First-principles data

β-ZrMo2O8; PBEsol; V/N: 12.9 Å³ per atom; vs experiment: volume 13.00 Å³/atom (diffraction)
V3AgS6 (R-3), (11-20) surface, 10.9 Å film; HSE06; IP: 6.05 eV
VRu, (110)-oriented film, about 13 Å thick, with Pt for the outermost Ru; HSE06; electronic density of states near the Fermi level (within about 0.2 eV): 0.626 states/eV per atom
Zr3NbTi2Ge4 (Amm2); r²SCAN; mass density: 6.985 g/cc; mean distance to the closest neighbouring atom: 2.645 angstrom; unit-cell parameter a: 3.729 angstrom; b-axis lattice constant: 9.832 angstrom; lattice constant c: 9.763 angstrom; average distance from Zr to its 6 nearest neighbors: 2.786 angstrom
MgSc3N (Pm-3m), neutral vacant Mg site, 35-atom cell; HSE06; electronic density of states near the Fermi level (within about 0.4 eV): 0.555 states/eV per atom
In2TeSe (P63mc); vdW-DF2; V/N: 37.8 Å³ per atom
Sn2Si3Ge (P21); mBEEF (remark: doubtful: it includes the strain energy of another functional's geometry); enthalpy of formation: 0.30 eV per atom
Sr4Zn2AlSi5 (P-6m2), neutral Sr self-interstitial, 36-atom cell; HISS; electronic density of states near the Fermi level (within about 0.4 eV): 0.266 states/eV per atom
CuNiO2 (I4122); PBEsol+DMFT; calculated E_gap: 1.99 eV; vs experiment: CuNiO2 (phase not stated): band gap 2.4 eV (sol-gel film, grain size 115 nm)
Tl2Hg3Se4 (C2/c), Tl-site In, 1 in 8; r²SCAN; unit-cell parameter a: 12.24 angstrom; b-axis lattice constant: 6.959 angstrom; lattice constant c: 13.65 angstrom; average nearest-neighbor distance at the 3-coordinate dopant site: 3.027 angstrom; change in average atomic volume: -0.428 %
Ca2Zn4GeSi3 (P-4m2), neutral vacant Zn site (site 1 of 3), 30-atom cell; optB86b-vdW; electronic density of states near the Fermi level (within about 0.4 eV): 0.252 states/eV per atom
TiPt2Cu (1 1 0) surface (P4/mmm), 4.6 Å film; r²SCAN; surface formation energy: 1.55 J m⁻²